Calculated properties

At the rev-vdW-DF2 level, Ag substituting for Mn in MnTiO3 (R3c) (1 in 8) shows a net spin moment of the cell of 4 μB and a largest spin moment on one atom of 4.151 μB.

At the PBEsol+D3(BJ) level, a substitutional Bi impurity at the Si site (site 4 of 7) in monoclinic ordered Sn0.125Si0.875C (Cm, monoclinic) (dopant: Bi, 14.3%) (remark: doubtful) shows a net spin moment of the cell of 0.000 μB and a largest spin moment on one atom of 0.000 μB.

At the r²SCAN level, a neutral vacancy on the P sublattice (site 4 of 6) in monoclinic ordered Ta0.5Nb0.5P (Cm, monoclinic) (supercell of 36 atoms) shows a density of states within about 0.4 eV of the Fermi level of 0.280 states/eV per atom.

In the lab, TiO2 (phase not stated) shows an electron affinity of 4.2 eV (approximate, solar cell photoanode). At the GGA-PBE level, the (001) baddeleyite-type TiO2 surface (film 10.0 angstroms in thickness) shows an electron affinity of 4.89 eV.

In the lab, NiS (P63/mmc) shows a volume of 13.71 Å³/atom (300 K, diffraction). According to PET-OMat-S (machine-learned potential), NiAs-type NiS has a volume of 13.3 Å³ per atom.

According to GGA-PBE, a film, in (11-20) orientation, of InN (thickness ≈ 7 Å, Al substituted for the outermost In) has an ionization potential of 5.60 eV.

According to PBE+D3(BJ), triclinic Re3Te2Se2Br (P-1, triclinic) has a lattice constant a of 6.674 Å, a lattice constant b of 6.835 Å, a lattice constant c of 9.356 Å, a density of 8.791 g/cm³, a mean distance to the nearest neighbour of 2.572 Å and a mean spacing of the layers of 8.751 Å.

According to PBE0@PBE, the (110) surface of MgCdSe2 (I-42d) (6.4 Å film) has a theoretical smallest direct gap of 3.652 eV.

At the PBE+D3(BJ) level, a (11-20) film of AlBN2 (about 7 Å thick, with P for the outermost N) shows an electron affinity of 3.61 eV.

At the rev-vdW-DF2 level, a neutral vacancy on the Nb sublattice in orthorhombic TiNbGe4 (Amm2, orthorhombic) (supercell of 30 atoms) shows a density of states within about 0.4 eV of the Fermi level of 0.401 states/eV per atom.

According to GGA-PBE, a substitutional Zr impurity at the Nb site in A15 Nb3Ga (1 out of 24) has a lattice constant a of 5.190 Å, a mean distance from the doped site to its 14 nearest neighbours of 3.051 Å and a change in volume per atom of 0.832 %.

At the HSE03 level, a neutral F interstitial in Mg2CdZnO4 (P4/mmm) (32-atom cell) shows a theoretical widest gap near the Fermi level of 1.951 eV, a theoretical gap between filled and empty levels of 0.000 eV and a largest spin moment on one atom of 0.159 μB.

According to revTPSS, the (010) cotunnite-type PbF2 surface (film 7.7 angstroms in thickness) has an electron affinity of 1.96 eV.

According to MACE-MPA-0 (machine-learned potential), monoclinic Li2ZnGeO4 (C2/m, monoclinic) has a lowest optical phonon at the zone centre (negative if imaginary) of 136.5 cm⁻¹.

At the LDA level, a neutral vacancy on the O sublattice (site 1 of 2) in tetragonal ordered Hf0.5Zr0.5GeO4 (I-4, tetragonal) (24-atom cell, chemical potentials of the pure elements) (remark: doubtful: it includes the strain energy of another functional's geometry) shows a defect formation energy of 4.47 eV.

At the r²SCAN level, tetragonal PtAu (P4/mmm, tetragonal) shows an elastic Debye temperature of 176.0 K.